Calculations on Zn5SSe2Te2 (Imm2) with r2SCAN yield an a-axis length of 4.108 Å, a unit-cell parameter b of 4.109 Å, a c-axis length of 28.77 Å, a theoretical density of 5.280 g/cm³, a mean nearest-neighbour distance of 2.477 Å and a minimum first-shell distance around Te of 2.602 Å.

Calculations on LaB5C (P4mm) with PBE yield an a-axis length of 4.164 Å, a c-axis length of 3.953 Å, a theoretical density of 4.965 g/cm³ and a mean nearest-neighbour distance of 1.807 Å.

With PBEsol, we obtain for Ti2SiGe (P21/m) ((001) biaxial strain, ε = +1%) an a-axis length of 5.072 Å, a unit-cell parameter b of 3.669 Å, a c-axis length of 13.30 Å, a theoretical density of 5.362 g/cm³, a mean nearest-neighbour distance of 2.516 Å and a minimum first-shell distance around Si of 2.408 Å.

Calculations on TaNb3Co12 (Pmm2) (-2.4% uniaxial strain parallel to [010]) with PBEsol yield an a-axis length of 4.122 Å, a unit-cell parameter b of 4.985 Å, a c-axis length of 8.921 Å, a theoretical density of 10.57 g/cm³, a mean nearest-neighbour distance of 2.423 Å and a minimum first-shell distance around Ta of 2.494 Å.

With PBEsol, we obtain for Pb3SSeTe (P3m1) an a-axis length of 4.346 Å, a c-axis length of 10.64 Å, a theoretical density of 8.204 g/cm³ and a mean nearest-neighbour distance of 3.037 Å.

With PBE, we obtain for BaSrHfTiO6 (F-43m) an a-axis length of 8.155 Å, a theoretical density of 6.703 g/cm³, a mean nearest-neighbour distance of 2.179 Å, a minimum first-shell distance around O of 1.991 Å and a first-shell O bond distance (max.) of 2.086 Å.

Calculations on Pb2ZrSnO6 (P4/mmm) (at 8 GPa) with r2SCAN yield an a-axis length of 4.075 Å, a c-axis length of 8.085 Å, a theoretical density of 8.909 g/cm³, a mean nearest-neighbour distance of 2.186 Å, a minimum first-shell distance around Pb of 2.848 Å and a first-shell Pb bond distance (max.) of 2.892 Å.

With PBE, we obtain for Ag3AsSe3 (R3c) an a-axis length of 11.42 Å, a c-axis length of 9.313 Å, a theoretical density of 6.019 g/cm³, a mean nearest-neighbour distance of 2.504 Å, a minimum first-shell distance around Ag of 2.564 Å and a first-shell Ag bond distance (max.) of 2.861 Å. Experiment gives Ag3AsSe3 (R3c) a = 11.299, c = 8.759 Å (diffraction).

Calculations on PtPdAu6 (P4/mmm) ((001) biaxial strain, ε = +1.2%) with PBE yield an a-axis length of 4.162 Å, a c-axis length of 7.989 Å, a theoretical density of 17.80 g/cm³, a mean nearest-neighbour distance of 2.883 Å, a minimum first-shell distance around Pt of 2.887 Å and a first-shell Pt bond distance (max.) of 2.943 Å.

With PBE, we obtain for In8SeSTe6 (Cmm2) (+3% uniaxial strain parallel to [001]) an a-axis length of 7.102 Å, a unit-cell parameter b of 11.99 Å, a c-axis length of 12.46 Å, a theoretical density of 5.616 g/cm³, a mean nearest-neighbour distance of 2.931 Å and a minimum first-shell distance around Te of 2.849 Å.

With PBE, we obtain for CaMg4Co (Cmmm) an a-axis length of 12.73 Å, a unit-cell parameter b of 19.10 Å and a c-axis length of 4.354 Å.

With PBEsol, we obtain for α-cristobalite-like CO2 (P41212) ((001) biaxial strain, ε = -2.4%) an a-axis length of 3.932 Å, a c-axis length of 5.677 Å, a theoretical density of 3.330 g/cm³, a mean nearest-neighbour distance of 1.377 Å, a minimum first-shell distance around O of 1.377 Å and a first-shell O bond distance (max.) of 1.402 Å. In experiments on unstrained CO2 (solid, Pa-3), the density is 1.56 g/cm³ (solid).

With r2SCAN, we obtain for TiO2 (P3121) an a-axis length of 5.720 Å, a c-axis length of 6.285 Å, a theoretical density of 2.235 g/cm³, a mean nearest-neighbour distance of 1.812 Å and a smallest separation between any titanium atom and another atom of 1.812 Å. When TiO2 (rutile, P42/mnm) is measured, the density is 4.2 g/cm³ (293 K).

Calculations on VFeSi (Pnma) with PBE yield an a-axis length of 5.858 Å, a unit-cell parameter b of 3.666 Å and a c-axis length of 6.798 Å.

With LDA, we obtain for MnWCoNi (Fmmm) ((001) biaxial strain, ε = +0.75%) an a-axis length of 4.978 Å, a unit-cell parameter b of 7.394 Å, a c-axis length of 9.843 Å, a theoretical density of 13.07 g/cm³, a mean nearest-neighbour distance of 2.400 Å and a minimum first-shell distance around W of 2.428 Å.

Calculations on Ta2Nb4AsP5 (Cm) with r2SCAN yield an a-axis length of 11.96 Å, a unit-cell parameter b of 3.343 Å, a c-axis length of 10.09 Å, a theoretical density of 8.262 g/cm³, a mean nearest-neighbour distance of 2.539 Å and an angle β between the conventional lattice vectors a and c of 106.3 °.

Calculations on Ru2Cl5Br (Amm2) ((001) biaxial strain, ε = -3%) with PBE+D3(BJ) yield an a-axis length of 5.485 Å, a unit-cell parameter b of 10.21 Å, a c-axis length of 6.325 Å, a theoretical density of 4.305 g/cm³, a mean nearest-neighbour distance of 2.363 Å and a minimum first-shell distance around Br of 2.481 Å.

With PBE, we obtain for Zr8CN7 (C2/m) an a-axis length of 21.36 Å, a unit-cell parameter b of 3.261 Å, a c-axis length of 5.648 Å, a theoretical density of 7.118 g/cm³, a mean nearest-neighbour distance of 2.296 Å and an angle β between the conventional lattice vectors a and c of 95.01 °.

With PBEsol, we obtain for Fe5Co3 (Im-3m) ((111) biaxial strain, ε = -3%) an a-axis length of 5.533 Å, a theoretical density of 8.956 g/cm³, a mean nearest-neighbour distance of 2.368 Å, a minimum first-shell distance around Fe of 2.368 Å, a first-shell Fe bond distance (max.) of 2.478 Å and a strain perpendicular to the (111) plane of 2.115 %.

With PBEsol, we obtain for MnZnAl4Te8 (C2) ((001) biaxial strain, ε = -1%) an a-axis length of 13.33 Å, a unit-cell parameter b of 5.831 Å, a c-axis length of 11.87 Å, a theoretical density of 4.993 g/cm³, a mean nearest-neighbour distance of 2.635 Å and a minimum first-shell distance around Mn of 2.665 Å.

Calculations on zinc-blende BN (-1.5% uniaxial strain parallel to [111]) with PBEsol yield an a-axis length of 3.589 Å, a theoretical density of 3.565 g/cm³, a mean nearest-neighbour distance of 1.540 Å, a minimum first-shell distance around B of 1.540 Å, a first-shell B bond distance (max.) of 1.559 Å and a mean ε_trans of 0.122 %. As measured, BN (zinc blende, F-43m) has a = 3.615 Å (high-pressure form). As measured, unstrained BN (cubic (zincblende), F-43m) has a density of 3.5 g/cm³ (X-ray lattice constant).

Calculations on WO3 (P-421m) with PBE yield an a-axis length of 7.652 Å, a c-axis length of 3.921 Å, a theoretical density of 6.707 g/cm³ and a mean nearest-neighbour distance of 1.810 Å. Experimentally, WO3 (P21/c) has a density of 7.16 g/cm³ (crystalline, approximate).

Calculations on CsLaTi2S6 (P-6m2) (pressurized to 3 GPa) with PBEsol yield an a-axis length of 6.457 Å, a c-axis length of 5.584 Å, a theoretical density of 4.612 g/cm³, a mean nearest-neighbour distance of 2.555 Å, a minimum first-shell distance around S of 2.378 Å and a first-shell S bond distance (max.) of 2.400 Å.

With PBEsol, we obtain for GeSi3O8 (P2/m) an a-axis length of 4.248 Å, a unit-cell parameter b of 2.734 Å, a c-axis length of 8.518 Å, a theoretical density of 4.782 g/cm³, a mean nearest-neighbour distance of 1.792 Å and an angle β between the conventional lattice vectors a and c of 90.27 °.

Calculations on 1T-PtSe2 (P-3m1) with PBE+D3(BJ) yield an a-axis length of 3.771 Å, a c-axis length of 4.806 Å, a theoretical density of 9.902 g/cm³, a mean nearest-neighbour distance of 2.527 Å, a minimum first-shell distance around Pt of 2.527 Å and a first-shell Pt bond distance (max.) of 2.527 Å. Measurements on PtSe2 (P-3m1) find a = 3.728, c = 5.081 Å (Cd(OH)2 type, 293 K, X-ray powder diffraction) and a density of 9.53 g/cm³.

Calculations on SiO2 (Pccn) ((100) biaxial strain, ε = +1.6%) with PBEsol yield an a-axis length of 4.659 Å, a unit-cell parameter b of 8.223 Å, a c-axis length of 8.775 Å, a theoretical density of 2.374 g/cm³, a mean nearest-neighbour distance of 1.623 Å and a minimum first-shell distance around Si of 1.619 Å. As measured, unstrained SiO2 (amorphous, fused quartz glass) has a density of 2.2 g/cm³ (293 K).

Calculations on AuCu3-type YPt3 with PBEsol yield an a-axis length of 4.062 Å, a theoretical density of 16.71 g/cm³ and a mean nearest-neighbour distance of 2.872 Å. In experiments on it, a = 4.075 Å (ordered Cu3Au type).

With PBE, we obtain for rock-salt TaC (Fm-3m) (+2% uniaxial strain along [111]) an a-axis length of 4.491 Å, a theoretical density of 14.16 g/cm³, a mean nearest-neighbour distance of 2.245 Å, a minimum first-shell distance around Ta of 2.245 Å, a first-shell Ta bond distance (max.) of 2.245 Å and a mean ε_trans of -0.552 %. In experiments on unstrained TaC (NaCl type, Fm-3m), the density is 14.5 g/cm³ (X-ray density). In experiments on unstrained TaC (fcc, Fm-3m), a = 4.43 Å (pyrolytic deposit).

With LDA, we obtain for ScAl5N6 (R3) ((11-20) biaxial strain, ε = +2%) an a-axis length of 5.564 Å, a c-axis length of 15.08 Å, a theoretical density of 3.312 g/cm³, a mean nearest-neighbour distance of 1.904 Å, a minimum first-shell distance around N of 1.867 Å and a first-shell N bond distance (max.) of 2.075 Å.

Calculations on BaAl4 (I4/mmm) with PBE yield an a-axis length of 4.580 Å, a c-axis length of 11.32 Å, a theoretical density of 3.428 g/cm³, a mean nearest-neighbour distance of 2.872 Å, a minimum first-shell distance around Ba of 3.508 Å and a first-shell Ba bond distance (max.) of 3.642 Å. Experimentally, it has a = 4.54, c = 11.16 Å (body-centred tetragonal) and a density of 3.54 g/cm³ (X-ray density).

Calculations on WMoGeSi3 (P4mm) ((001) biaxial strain, ε = +3.6%) with PBE yield an a-axis length of 3.371 Å, a c-axis length of 15.77 Å, a theoretical density of 8.092 g/cm³, a mean nearest-neighbour distance of 2.596 Å, a minimum first-shell distance around Si of 2.554 Å and a first-shell Si bond distance (max.) of 2.764 Å.

Calculations on L11 NiCu with PBEsol yield an a-axis length of 2.472 Å, a c-axis length of 12.20 Å, a theoretical density of 9.437 g/cm³, a mean nearest-neighbour distance of 2.472 Å and a smallest separation between any nickel atom and another atom of 2.472 Å.